Se (elemental selenium) [P3₁21] was studied in HSE, where its theoretical largest Eg near the Fermi energy equals 1.142 eV and its theoretical HOMO-LUMO energy gap ΔEHL equals 1.142 eV. Experiment gives it a band gap of 1.74 eV (hexagonal, 300 K, direct).

Substitutional Si on the Ga site (next to 4 P) in AsGa₅P₄ [Imm2] (dopant: Si, 10%) was studied in GGA-PBEsol, where its theoretical largest Eg near the Fermi energy equals 0.918 eV and its theoretical HOMO-LUMO energy gap ΔEHL equals 0.000 eV. Measurements on undoped AsGa5P4 (alloy, F-43m) find a band gap of 2.2 eV (300 K).

Within LDA, Sn substituting for B (site 1 of 2) in BN [P-6m2] (1 in 18) is found to have a theoretical largest Eg near the Fermi energy of 2.848 eV and a theoretical HOMO-LUMO energy gap ΔEHL of 0.203 eV. Measurements on undoped BN (P-6m2) find an optical gap of 6.04 eV (deep-UV cryogenic micro-photoluminescence of the exciton).

Ge₃Si₅ [P4̄3m] was studied in GGA-PBEsol, where its theoretical largest Eg near the Fermi energy equals 0.380 eV and its theoretical HOMO-LUMO energy gap ΔEHL equals 0.380 eV.

A neutral S vacancy (site 1 of 2) in 4H-SnS2 [P63mc] (24-atom cell) was studied in optB88-vdW, where its theoretical largest Eg near the Fermi energy equals 0.461 eV and its theoretical HOMO-LUMO energy gap ΔEHL equals 0.461 eV. Experimentally, undoped SnS2 (4-layer polytype, P63mc) has a band gap of 2.22 eV (optical absorption).

Ba₂InTe₅Y [P2₁] was studied in r2SCAN+D3(BJ), where its theoretical largest Eg near the Fermi energy equals 1.113 eV and its theoretical HOMO-LUMO energy gap ΔEHL equals 1.113 eV. Experimentally, Ba2InTe5Y (Cmc21) has a band gap of 1.36 eV (powder, diffuse reflectance).

A neutral Ru monovacancy in laurite (ruthenium(IV) sulfide) (simulation box of 24 atoms) was studied in LDA, where its theoretical largest Eg near the Fermi energy equals 0.544 eV and its theoretical HOMO-LUMO energy gap ΔEHL equals 0.000 eV. Experimentally, undoped RuS2 (Pa-3) has a band gap of 1.4 eV.

Substitutional Sb on the Si site (next to 3 Ge and 1 Si) in Ge₇Si₃ [Cm] (1 in every 9 substituted) was studied in LAK, where its theoretical largest Eg near the Fermi energy equals 0.935 eV and its theoretical HOMO-LUMO energy gap ΔEHL equals 0.000 eV.

Within GGA-PBEsol, a neutral Cd antisite on the Lu site in CdLu₂Se₄ [Fd3̄m] (simulation box of 28 atoms) is found to have a theoretical largest Eg near the Fermi energy of 0.715 eV and a theoretical HOMO-LUMO energy gap ΔEHL of 0.000 eV.

Ba₃S₄Sr [Pm3̄m] was studied in revPBE, where its theoretical largest Eg near the Fermi energy equals 2.563 eV and its theoretical HOMO-LUMO energy gap ΔEHL equals 2.563 eV.

Within PBE+D3(BJ), a neutral N monovacancy in β-zirconium chloronitride (simulation box of 24 atoms) is found to have a theoretical largest Eg near the Fermi energy of 0.974 eV and a theoretical HOMO-LUMO energy gap ΔEHL of 0.000 eV. When undoped ZrNCl (R-3m) is measured, the band gap is 2.5 eV.

A 2D slab of PtS₂ (platinum disulphide) (with +2% equibiaxial strain applied in the sheet plane) was studied in HSE, where its theoretical largest Eg near the Fermi energy equals 2.578 eV and its theoretical HOMO-LUMO energy gap ΔEHL equals 2.578 eV.

Within HSE06@PBE, MoO3-II [P21/m] is found to have a theoretical largest Eg near the Fermi energy of 3.351 eV and a theoretical HOMO-LUMO energy gap ΔEHL of 3.351 eV. Measurements on MoO3 (α, orthorhombic) find a band gap of 3.0 eV (bulk, approximate value).

Substitutional Se on the S site (site 4 of 6) in MgS₆Zn₅ [P3m1] (1 in every 18 substituted) was studied in HSE, where its theoretical largest Eg near the Fermi energy equals 3.293 eV and its theoretical HOMO-LUMO energy gap ΔEHL equals 3.293 eV.

AlInN₈Sc₆ [P2/m] was studied in GGA-PBE, where its theoretical largest Eg near the Fermi energy equals 0.567 eV and its theoretical HOMO-LUMO energy gap ΔEHL equals 0.567 eV.

Substitutional P on the Se site in β-indium(II) selenide (1 in every 16 substituted) was studied in PBE0, where its theoretical largest Eg near the Fermi energy equals 0.736 eV and its theoretical HOMO-LUMO energy gap ΔEHL equals 0.000 eV. Experimentally, undoped InSe (P63/mmc) has a band gap of 1.28 eV.

A neutral P antisite on the As site (site 1 of 2) in AsGa₂P [R3m] (simulation box of 32 atoms) was studied in HSE06@PBE, where its theoretical largest Eg near the Fermi energy equals 1.890 eV and its theoretical HOMO-LUMO energy gap ΔEHL equals 1.890 eV. In the lab, undoped AsGa2P (alloy, F-43m) shows a band gap of 2.0 eV (300 K).

Within HSE03, HfSe₄Sn [P3̄m1] is found to have a theoretical largest Eg near the Fermi energy of 0.755 eV and a theoretical HOMO-LUMO energy gap ΔEHL of 0.755 eV.

Within HSEsol, a 2D slab of SSb₂Te₂ is found to have a theoretical largest Eg near the Fermi energy of 1.328 eV and a theoretical HOMO-LUMO energy gap ΔEHL of 1.328 eV.

Within GGA-PBEsol, a neutral Cd antisite on the Se site in sphalerite-type cadmium(II) selenide (simulation box of 32 atoms) (remark: doubtful: the moment doesn't fit the electron count, so bands are partly filled on this k-mesh) is found to have a theoretical largest Eg near the Fermi energy of 1.029 eV and a theoretical HOMO-LUMO energy gap ΔEHL of 0.000 eV. In experiments on undoped CdSe (sphalerite, F-43m), the band gap is 1.7 eV (300 K, direct).

Within optB88-vdW, Mo₂S₃Te [Imm2] is found to have a theoretical largest Eg near the Fermi energy of 0.373 eV and a theoretical HOMO-LUMO energy gap ΔEHL of 0.373 eV.

Within LDA, 6H-carborundum [P6₃mc] is found to have a theoretical largest Eg near the Fermi energy of 2.060 eV and a theoretical HOMO-LUMO energy gap ΔEHL of 2.060 eV. Experimentally, it has a band gap of 3.0 eV (6H, indirect).

Substitutional P on the O site (site 1 of 8) in SiO₂ (silicon(IV) oxide) [P1] (1 in every 16 substituted) was studied in LDA, where its theoretical largest Eg near the Fermi energy equals 3.822 eV and its theoretical HOMO-LUMO energy gap ΔEHL equals 1.076 eV. Measurements on undoped SiO2 (hexagonal, P3121) find a band gap of 8.9 eV (direct).

Within HSE, a neutral N monovacancy (site 3 of 6) in AlGa₃In₂N₆ [P3m1] (simulation box of 48 atoms) (remark: doubtful) is found to have a theoretical largest Eg near the Fermi energy of 1.284 eV, a net spin magnetization integrated over the cell of 0.500 Bohr magnetons and a largest atomic spin magnetic moment of 0.021 Bohr magnetons.